Computed values

- Sc3Fe2AlO9 in Cmmm, orthorhombic: PET-OMat-S (machine-learned potential) cell volume per atom 11.1 Å³/atom
- BaSi6N8 in Imm2, orthorhombic: r2SCAN longest Si bond length in the first coordination shell 1.765 Å
- CoNiCuIn in F-43m: PBEsol heat of formation 0.15 eV atom⁻¹
- Mn3SnC in Pm-3m, cubic: PBEsol unit cell dimension a 3.850 Å, calculated density 8.600 g cm⁻³, mean NN distance 2.084 Å [expt.: a = 3.994 Å (cubic antiperovskite, 300 K, powder XRD)]
- Li2SbNbO6 in Amm2: AM05 (remark: doubtful) electron effective mass m* 0.81 mₑ
- W3GeSi5 in Fmm2, orthorhombic, at 10 GPa: SCAN (remark: doubtful) density of states within about 0.2 eV of the Fermi energy 0.066 states/eV per atom
- NbW2MoSi8 in Cmmm, orthorhombic: SCAN (remark: doubtful: the average over energy may be far from the value at the Fermi level itself, and can even change the other way) density of states within about 0.4 eV of the Fermi energy 0.225 states/eV per atom
- orthorhombic tridymite (SiO2) in C2221, -1% biaxial strain in the (001) plane: PBEsol electron effective mass m* 0.54 mₑ [expt.: SiO2 (amorphous): electron mass = 0.5 m_e (film, tunnelling effective mass, thermally grown thin oxide, Fowler-Nordheim tunnelling)]